Calculated properties

Q: What does PET-OMAD-S (machine-learned potential) give for aluminium tantalate (space group No. 65) ((100) biaxial strain, ε = +1%)?
A: The volume is 10.5 Å³ per atom.
As measured, unstrained AlTaO4 (C2/m) has a volume of 11.73 Å³/atom (diffraction).